Simulation summary

compound & space group & case & theory & remark & calculated E$_{g}$ (direct) [eV] & experiment \\
\hline
HfWO$_{5}$ & Cm & -0.5% equibiaxial strain in (100) & DFT (PBEsol) & - & 0.867 & - \\
InGaS2 & P-6m2 & - & HSE06@PBE & - & 1.779 & - \\
ordered Al$_{0.75}$In$_{0.25}$N & P6$_{3}$mc & (0001) in-plane biaxial strain of +3%, no out-of-plane cell relaxation & DFT (PBEsol) & - & 2.228 & - \\
ordered Hg$_{0.4}$Cd$_{0.6}$S$_{0.4}$Se$_{0.6}$ & R3m & - & HSEsol & - & 0.627 & - \\
InGaTeSe & Ima2 & +2% uniaxial strain along [100], other dimensions held & r2SCAN meta-GGA & doubtful: the gap is so narrow that the bands may be crossed or inverted & 0.080 & - \\
GaAlO$_{3}$ & Imma & at 9 gigapascals & DFT-LDA & - & 2.510 & GaAlO3 (alloy, R-3c): band gap 6.45 eV (film, XPS energy-loss onset) \\
GaTeCl & - & sheet & DFT (PBE) & - & 2.321 & - \\
CsGaS$_{2}$-mC16 & - & -2.4% equibiaxial strain in (001) & GLLB-SC & - & 5.587 & - \\
ordered Hf$_{0.4}$Zr$_{0.6}$O$_{2}$ & C2/m & - & DFT (PBEsol) & - & 3.587 & - \\
Pb$_{2}$Sb$_{2}$O$_{5}$ & P$\bar{3}$m1 & - & rVV10 & doubtful: the gap is so narrow that the bands may be crossed or inverted & 0.393 & - \\
ordered Hf$_{0.5}$Zr$_{0.5}$O$_{2}$ & Pc & - & HSEsol & - & 5.368 & - \\
Na3BiSe4 & I-43m & - & HSE06+D3(BJ) & - & 0.679 & - \\
SnFCl & P4/nmm & - & GLLB-SC & - & 4.684 & - \\
rock-salt KBr & Fm-3m & at 2 GPa & r2SCAN meta-GGA & - & 5.365 & KBr (Fm-3m) at ambient pressure: band gap 7.4 eV \\
LuSi$_{2}$NbO$_{8}$ & I$\bar{4}$m2 & - & RPBE & - & 2.999 & - \\
ordered MgSn$_{0.5}$Si$_{0.5}$N$_{2}$ & C2 & at 12 gigapascals & HSE06@PBE & - & 3.964 & - \\